First-principles data

When fluorite-type CoSi2 (Fm-3m) is calculated with DFT-r2SCAN, the average volume per atom is 12.5 Å^3/atom. In the lab, CoSi2 (Fm-3m) shows a volume of 12.87 Å³/atom (diffraction).
We ran Stillinger-Weber (force field) on ZnCdSeTe (#160) and found that its average volume per atom is 28.1 Å^3/atom.